Calculated properties

Within r²SCAN, Cu2B2S3 in C2/m is found to have a theoretical least direct gap of 2.46 eV. Within HSE06, MgCr3O4 in P-43n is found to have a theoretical least direct gap of 3.28 eV, a density of 4.70 g/cm³ and an energy above competing phases of 114 meV/atom. potassium metavanadate (KVO3) in Pnma was studied in HSE06, where its theoretical least direct gap equals 4.72 eV. Experimentally, KVO3 (Pbcm) has a band gap of 3.1 eV (powder, 295 K, diffuse reflectance). NdC4SeF in P1 was studied in r²SCAN+rVV10 (remark: 4f levels left out), where its theoretical least direct gap equals 0.28 eV. Within r²SCAN, lithium orthoborate (Li3BO3) in R3m is found to have a theoretical least direct gap of 6.58 eV. Within HSEsol, Cs2Cu2TiS4 in P4_2/mcm is found to have a theoretical least direct gap of 2.95 eV, a density of 4.37 g/cm³ and an energy above competing phases of -56 meV/atom. Within HSE06, Na7O2Cl3 in I4/mmm is found to have a theoretical least direct gap of 3.58 eV. Within HSE06, Au3TeI in R3m is found to have a theoretical least direct gap of 3.40 eV.